According to DFT (LDA), MgZn3S2Se2 (R3m) (remark: doubtful: it includes the strain energy of another functional's geometry) has an E_form of -0.71 eV per atom.
At the r2SCAN+D3(BJ)-ATM+SOC level, BaMgAu2Ga (I-4m2) shows an E_form of -0.65 eV per atom.
According to LAK, YBiO3 (R3c) has an E_form of -2.61 eV per atom.
According to r2SCAN+SOC, BaMgZn2 (Amm2, orthorhombic) has an E_form of -0.10 eV per atom.
According to BLYP, HfPt2Ga (P63/mmc) has an E_form of -0.95 eV per atom.
At the DFT (LDA) level, CuAlO2 (Pna2_1, orthorhombic) (remark: doubtful: it includes the strain energy of another functional's geometry) shows an E_form of -2.18 eV per atom.
At the PBEsol+D3(BJ) level, K2ZnO2 (I4/mmm) shows an E_form of -1.50 eV per atom.
According to optB88-vdW, YGa (Cmcm, orthorhombic) (remark: doubtful: it includes the strain energy of another functional's geometry) has an E_form of -0.69 eV per atom. Measurements on it find a formation enthalpy of -140 kJ/mol (powder, high-temperature direct synthesis calorimetry).
According to DFT (LDA), InGaAlN3 (P3m1) (remark: doubtful: it includes the strain energy of another functional's geometry) has an E_form of -0.77 eV per atom.
At the PET-OMat-S (machine-learned potential) level, GaAlB2P4 (Pm, monoclinic) shows an E_form of -0.19 eV per atom.
According to r2SCAN+rVV10, GeSnO (P3m1, trigonal) has an E_form of -0.40 eV per atom.
According to DFT-HSE06, VCoSi (F-43m, cubic) has an E_form of -0.44 eV per atom.
According to DFT (LDA), TiPdIrAu (I-4m2, tetragonal) (remark: doubtful: it includes the strain energy of another functional's geometry) has an E_form of -0.46 eV per atom.
According to BEEF-vdW, HfTi2GaB (P4/mmm, tetragonal) has an E_form of -0.37 eV per atom.
At the vdW-DF3-opt2 level, HfZrTa2Si2 (Fmm2, orthorhombic) shows an E_form of -0.65 eV per atom.
According to DFT-PBEsol, TaRhPb (F-43m, cubic) has an E_form of -0.10 eV per atom.
According to PET-OMAD-S (machine-learned potential), Nb2Mo (I4/mmm) has an E_form of -0.10 eV per atom.
According to DFT-PBEsol, Pd5CdSe (P4/mmm, tetragonal) has an E_form of -0.30 eV per atom.
At the DFT-HSE06 level, InGa5NPBi4 (Pmm2) shows an E_form of -0.02 eV per atom.
At the PET-OMAD-S (machine-learned potential) level, BaMg2As2 (Fddd, orthorhombic) shows an E_form of -0.87 eV per atom.
According to DFT-r2SCAN, Ga2Al2N3P (Cmm2, orthorhombic) has an E_form of -0.79 eV per atom.
According to AM05, Ag2ZnSnS4 (I-4) has an E_form of -0.35 eV per atom.
According to DFT-r2SCAN, Zr2InAs (R3m, rhombohedral) has an E_form of -0.78 eV per atom.
At the DFT-HSE06 level, CdHg2ZnS3Se (Pm, monoclinic) shows an E_form of -0.54 eV per atom.
According to MACE-MPA-0 (machine-learned potential), Ti2VSn (Ama2, orthorhombic) has an E_form of -0.23 eV per atom.
At the TM level, Al4PAsSb2 (Cm, monoclinic) shows an E_form of -0.19 eV per atom.
According to DFT-HSE06, Ag2GaBS4 (I-4, tetragonal) has an E_form of -0.49 eV per atom.
According to DFT (LDA), Ti2Ta2Ru (I4/mmm, tetragonal) (remark: doubtful: it includes the strain energy of another functional's geometry) has an E_form of -0.25 eV per atom.
According to BEEF-vdW, TlHCl2 (R-3m, rhombohedral) has an E_form of -0.83 eV per atom.
According to DFT-PBEsol, KSbTe2 (R-3m, rhombohedral) has an E_form of -0.50 eV per atom.
At the r2SCAN+rVV10 level, Sn4F4I3Br (Cm, monoclinic) shows an E_form of -1.63 eV per atom.
According to DFT-r2SCAN, Cs3Ag3Sb2 (R-3m, rhombohedral) has an E_form of -0.44 eV per atom.